HISS+SOC gives In₆AlAs₆Sb (#160) (remark: doubtful: the gap is so narrow that the bands may be crossed or inverted) a computed direct gap Eg,dir of 0.045 eV.
DFT (r2SCAN) predicts that HfTi3 (P4/mmm) has an enthalpy of formation of 0.10 eV per atom.
BEEF-vdW gives ordered In₀.₂Ga₀.₈As₀.₂Sb₀.₈ (#160) a volume of 30.7 Å3/atom.
DFT (r2SCAN) gives Sr₈PtAu (#12) a mean nearest-neighbour (NN) distance of platinum for a coordination number of 6 of 2.992 Å and a mean nearest-neighbour (NN) distance of gold for a coordination number of 6 of 3.088 Å.
DFT-PBEsol gives CrRh₄ (#87) (-0.5% [100] uniaxial strain) a mean density of states in a window of roughly ±0.2 eV centred on EF of 1.130 states/eV per atom, a spin polarisation in the vicinity of the Fermi level of 9.93 %, a highest spin magnetic moment among all atomic sites of 1.527 μ_B, an E_strained − E_unstrained of 0.351 meV per atom and an axial stress under uniaxial loading (tensile positive) of -1.711 GPa.
DFT-PBEsol predicts that Si₃GeSn₂ (#119) (+2% (001) biaxial strain) has a volume of 25.5 Å3/atom.
When Cu2HgGeS4 (I-42m) is measured, the volume is 19.84 Å³/atom (diffraction). DFT (LDA) gives stannite-type Cu₂HgGeS₄ a volume of 18.9 Å3/atom.
DFT-PBEsol predicts that Co₃NiSi₈ (#221) (+4.5% (110) biaxial strain) has a total EPC strength λ of 0.448 and an electronic mean free path ℓ at room temperature of 8.928 nm.
rVV10 predicts that Pb₄S₃O (#6) has a volume of 26.5 Å3/atom.
DD-r2SCANH predicts that ZrSHCl (#160) has a computed band gap of 3.36 eV.
DFT (r2SCAN) predicts that ordered Sn₀.₆Ge₀.₄ (#44) (pressurized to 1 GPa) has a mean density of states in a window of roughly ±0.2 eV centred on EF of 0.059 states/eV per atom.
rVV10 predicts that MgPb₂I₆ (#12) (-3% [010] uniaxial strain) has an E_strained − E_unstrained of 2.859 meV per atom and an axial stress under uniaxial loading (tensile positive) of -0.791 GPa.
WC gives LaAgNiZn (#160) an enthalpy of formation of -0.26 eV per atom.
DFT-PBEsol predicts that LaYAl2In2 (P-3m1) has a bulk modulus of 69 GPa.
PBEsol+SOC gives MoCoPt₂ (#63) a mean density of states in a window of roughly ±0.4 eV centred on EF of 1.103 states/eV per atom, a highest spin magnetic moment among all atomic sites of 0.954 μ_B and a largest magnitude of the atomic orbital moment μL of 0.051 μ_B.
hybrid DFT (HSE06) predicts that NbAgNi₄ (#216) (remark: without LO-TO splitting) has a maximum zone-center phonon frequency (no LO-TO splitting) of 399 cm^-1.
DFT (LDA) gives RbLaIn₂Cl₆ (#146) (-0.8% (101̄0) biaxial strain) a computed band gap of 3.33 eV.
PBEsol+SOC predicts that Ni₇Cu (#225) (using the Pd₇Cu cell parameters) has a computed band gap of 0.00 eV.
rVV10 predicts that C₂HgN₂S₂ (#12) (pressurized to 0.5 GPa) has a computed band gap of 1.97 eV.
r2SCAN+D4 gives BiSb3P4S4 (P1) (remark: doubtful: it includes the strain energy of another functional's geometry) an enthalpy of formation of -0.09 eV per atom.
DFT-PBEsol gives BaPdAs2 (Cmcm) an enthalpy of formation of -0.87 eV per atom.
BLYP gives Ca₃AlAsO₃ (#194) a volume of 20.8 Å3/atom.
DFT (LDA) predicts that K₆Cd₃O (#12) has a mean density of states in a window of roughly ±0.2 eV centred on EF of 0.524 states/eV per atom.
sX-LDA predicts that ordered Sn₀.₅Si₀.₅S₀.₅Se₁.₅ (#156) has a computed direct gap Eg,dir of 1.334 eV.
DFT (LDA) gives CsCl-type NiIn a computed band gap of 0.00 eV.
DFT-PBEsol predicts that LiScSe₂ (#164) has a computed band gap of 0.84 eV.
DFT-PBEsol gives WC-type ZrS (P-6m2) (-2% biaxial strain in the (10-10) plane) (remark: without LO-TO splitting) a maximum zone-center phonon frequency (no LO-TO splitting) of 347 cm^-1.
SevenNet-0 (machine-learned potential) gives Zn₃CoN (#123) a lowest zone-center optical phonon frequency (negative if imaginary) of -55.65 cm^-1.
hybrid DFT (HSE06) gives RbKPdCl₄ (#47) a largest normal-mode wavenumber at the simulation cell's Brillouin-zone center of 327.1 cm^-1.
PBEsol+D3(BJ) predicts that AgLi₄NBr₂ (#166) has a computed band gap of 0.81 eV.
PET-OMAD-S (machine-learned potential) predicts that In₂B₄P₃Sb₃ (#156) has a second-order elastic constant C44 of 43.17 GPa, a VRH Poisson's ratio of 0.262, a calculated Vickers hardness (empirical relation) of 7.404 GPa, a polycrystalline longitudinal elastic wave velocity vl of 5.344 km/s, a polycrystalline shear wave velocity of 3.034 km/s and a Debye temperature (elastic) of 376.4 K.
MACE-MPA-0 (machine-learned potential) gives ReAlB₄ (#191) a G_Hill of 101.6 GPa, an E_VRH of 280.4 GPa, a second-order elastic constant C11 of 653.1 GPa, a second-order elastic constant C12 of 316.4 GPa, a second-order elastic constant C13 of 262.3 GPa and a second-order elastic constant C33 of 543.6 GPa.